Simulation summary

When S2SnSr (P2_1/c, monoclinic) is calculated with LDA, the density is 4.571 g/cc, the average nearest-neighbor distance ⟨dNN⟩ is 2.675 angstrom, the lattice parameter a is 5.829 angstrom, the lattice parameter b is 11.54 angstrom, the length of lattice vector c is 5.868 angstrom and the cell angle beta (conventional cell) is 95.17 degrees.
We ran PBE on Cd2MgO3 (P3m1, trigonal) and found that its formation energy from the elements is -1.52 eV atom⁻¹.
We ran PBEsol on Bi2IO4Pr (P4/mmm, tetragonal) (ε_[100] = -1%, uniaxial) and found that its length of lattice vector c is 9.472 angstrom, its density is 8.428 g/cc, its average nearest-neighbor distance ⟨dNN⟩ is 2.439 angstrom, its minimum first-shell distance around Bi is 2.246 angstrom, its longest Bi–neighbour distance in the first coordination sphere is 2.261 angstrom and its average lateral strain is 0.369 %. When unstrained Bi2IO4Pr (P4/mmm) is measured, a = 3.969, c = 9.619 Å (diffraction).
When BaPtSi3 (I4mm, tetragonal) (ε = -1.5% along [001], all other strain components zero) is calculated with PW91, the calculated band gap Eg is 0.00 eV. Experiment gives unstrained BaPtSi3 (I4mm) a band gap of 0 eV (a metal, no gap).